Calculated properties

## InBi in P4/nmm, (001) biaxial strain, ε = +1.6%
GGA-PBEsol results
remark: without LO-TO splitting
highest zone-center phonon frequency: 112 cm-1

## Ni2Cu3 in P-3m1
GGA-PBEsol results
remark: without LO-TO splitting
highest zone-center phonon frequency: 306 cm-1

## Mn2OsAl3 in P4/mmm
GGA-PBEsol results
remark: without LO-TO splitting
highest zone-center phonon frequency: 362 cm-1

## WTiGeSi3 in P4/mmm
PET-OMAD-S (machine-learned potential) results
remark: without LO-TO splitting
highest zone-center phonon frequency: 381 cm-1

## La2In3Sn in Cm
GGA-PBEsol results
remark: without LO-TO splitting
highest zone-center phonon frequency: 162 cm-1

## Cu3Ni3Sn2 in Fmmm, (100) biaxial strain, ε = +3%
PET-OMat-S (machine-learned potential) results
remark: without LO-TO splitting
highest zone-center phonon frequency: 238 cm-1

## Si in P21/m, at 8 GPa
GGA-PBEsol results
remark: without LO-TO splitting
highest zone-center phonon frequency: 586 cm-1
experiment: Si (Fd-3m) at ambient pressure: highest zone-centre phonon 521 cm⁻¹ (at room temperature, by Raman spectroscopy)

## Ga2AlP3 in P3m1
r²SCAN results
remark: without LO-TO splitting
highest zone-center phonon frequency: 469 cm-1

## Mg4CuTl in I422
PET-OMat-S (machine-learned potential) results
remark: without LO-TO splitting
highest zone-center phonon frequency: 239 cm-1

## Tl7Sn3 in C2/m
SevenNet-0 (machine-learned potential) results
remark: doubtful: it relaxed to a cell whose proportions differ from the given one's by over 8%; without LO-TO splitting
highest zone-center phonon frequency: 90 cm-1

## ordered Sn0.3Si0.7 in I-4m2, (001) biaxial strain, ε = -1.5%
r²SCAN results
remark: without LO-TO splitting
highest zone-center phonon frequency: 478 cm-1

## MnZnSn2O6 in R3
GGA-PBEsol results
remark: without LO-TO splitting
highest zone-center phonon frequency: 576 cm-1